When Lu<sub>2</sub>SiO<sub>4</sub>S [P4/nmm, #129] is calculated with DFT-PBE, the formation energy is -2.9 eV per atom.
When CuMnGaO4 [C2/c] is calculated with DFT-r2SCAN, the volume is 11 Å³ per atom.
We ran DFT-PBE on Li3VS4 [P-43m] and found that its computed least direct gap is 2.15 eV.
We ran r2SCAN+D4 on Bi2Sb2TeS5 [P-1] and found that its density is 5.76 g/cm³.
When Mn2CrO6 [P1] is calculated with r2SCAN+U, the volume is 10 Å³ per atom.
When In<sub>3</sub>Au<sub>7</sub>Pd<sub>2</sub> [P4/mmm, #123] is calculated with DFT-r2SCAN, the volume is 18 Å³ per atom.
When CrRb<sub>3</sub>I<sub>5</sub>F [Pm, #6] is calculated with r2SCAN+rVV10, the largest atomic moment is 2.62 μB, the magnetisation is 0.00 T and the lead of parallel spins over the best other order is -6.7 meV per magnetic atom.
When MoCrBr<sub>6</sub> [P4<sub>2</sub>/m, #84] is calculated with r2SCAN+U+rVV10, the density is 4.39 g/cm³ and the energy above competing phases is 49 meV/atom.
We ran DFT-r2SCAN on Co<sub>3</sub>Sc<sub>2</sub>Si<sub>5</sub> [Ibam, #72] (remark: the magnetic order is undecided) and found that its largest atomic moment is 0.43 μB, its magnetisation is 0.04 T, its size of the spin polarisation at Fermi level is 2 % and its lead of parallel spins over the best other order is 2 meV per magnetic atom.
When orthorhombic F5 Rb1 Ti1 [Imma, #74] is calculated with r2SCAN+U, the formation energy is -3.6 eV per atom.
We ran DFT-r2SCAN on SrPbCu2O4 [I4mm] and found that its spin polarisation of a current along its best direction is 7 %, its largest altermagnetic splitting is 0.17 eV, its mean altermagnetic splitting is 0.046 eV and its lead of the best altermagnetic order over the best other is 1.1 meV per magnetic atom.
When Lu12Mg3Ni2 [I4/mmm] is calculated with DFT-r2SCAN, the density is 8.77 g/cm³, the energy above competing phases is 41 meV/atom, the cohesive energy is 4.00 eV/atom and the states at Fermi level is 0.78 per eV per atom.
We ran a learned potential, which relaxed it where DFT didn't on Sn<sub>2</sub>PbGa<sub>3</sub>Li<sub>3</sub> [P6<sub>3</sub>mc, #186] and found that its volume, as a learned potential alone relaxes it is 21.19 Å³ per atom, its formation energy, as a learned potential alone relaxes it is -0.241 eV per atom and its energy above rivals, as a learned potential alone relaxes it is 35 meV per atom.
When MgS [F-43m, #216] is calculated with DFT-r2SCAN, the volume is 23 Å³ per atom. In experiments on MgS (Fm-3m), the volume is 17.61 Å³/atom (diffraction).
We ran DFT-r2SCAN on Ru<sub>4</sub>WTi<sub>2</sub>Si [P4/mmm, #123] and found that its shear modulus is 123 GPa and its Young's modulus is 321 GPa.
We ran r2SCAN+rVV10 on CaVF7 [Imma] and found that its net magnetic moment is 0.0 μB per atom.
When Bi<sub>2</sub>ScLi<sub>3</sub> [Ibam, #72] is calculated with r2SCAN+rVV10, the density is 5.18 g/cm³ and the cohesive energy is 3.00 eV/atom.
We ran DFT-r2SCAN on stibivanite-2M (VSb<sub>2</sub>O<sub>5</sub>) and found that its volume is 15 Å³ per atom. When it is measured, the volume is 14.76 Å³/atom (diffraction).
When BiOF [Ccc2, #37] is calculated with DFT-HSE06, the net magnetic moment is 0.0 μB per atom.
When VCrO<sub>4</sub> [Cmmm, #65] is calculated with DFT-r2SCAN, the largest atomic moment is 2.08 μB, the magnetisation is 0.61 T, the size of the spin polarisation at Fermi level is 100 % and the lead of parallel spins over the best other order is 28 meV per magnetic atom. Experimentally, VCrO4 (Cmcm) has an ordered moment of 2.1 μB (powder, for Cr, 4.2 K, low-resolution neutron diffraction).
We ran DFT-r2SCAN on Al<sub>3</sub>BaSi<sub>3</sub> [Pm-3n, #223] and found that its formation energy is -0.1 eV per atom.
We ran r2SCAN+rVV10 on TaPaRb<sub>2</sub>Se<sub>6</sub> [P2<sub>1</sub>/c, #14] and found that its net magnetic moment is 0.0 μB per atom.
When Ag2ScAlSe4 [I-4] is calculated with r2SCAN+rVV10, the volume is 26 Å³ per atom.
When FeKI<sub>4</sub> [P4/nbm, #125] is calculated with r2SCAN+rVV10, the density is 4.02 g/cm³, the energy above competing phases is 18 meV/atom and the cohesive energy is 2.72 eV/atom.
We ran DFT-r2SCAN on paracostibite (CoSbS) and found that its formation energy is -0.4 eV per atom.
When cubic Ga1 Tc2 V1 [Fm-3m, #225] is calculated with DFT-r2SCAN, the shear modulus is 94 GPa and the Young's modulus is 250 GPa.
When B4S6Cl4 [P1] is calculated with r2SCAN+D4, the net magnetic moment is 0.0 μB per atom.
When PtCeSb [P6<sub>3</sub>mc, #186] is calculated with DFT-r2SCAN, the largest atomic moment is 1.01 μB, the magnetisation is 0.16 T, the size of the spin polarisation at Fermi level is 52 % and the lead of parallel spins over the best other order is 2 meV per magnetic atom.
We ran r2SCAN+U on Cr<sub>2</sub>FeMnO<sub>8</sub> [Pmma, #51] (remark: the magnetic order is undecided) and found that its largest atomic moment is 4.08 μB, its magnetisation is 0.00 T and its lead of parallel spins over the best other order is -1 meV per magnetic atom.
When TaRhHg<sub>2</sub>O<sub>6</sub> [R3, #146] is calculated with DFT-r2SCAN, the formation energy is -1.4 eV per atom.
When C38-type AlMnGe is calculated with r2SCAN+rVV10, the net magnetic moment is 0.8 μB per atom. When it is measured, the saturation moment per atom is 0.567 μB (Cu2Sb type, spontaneous moment).
When AuEuSi [P-6m2, #187] is calculated with DFT-r2SCAN, the net magnetic moment is 0.0 μB per atom.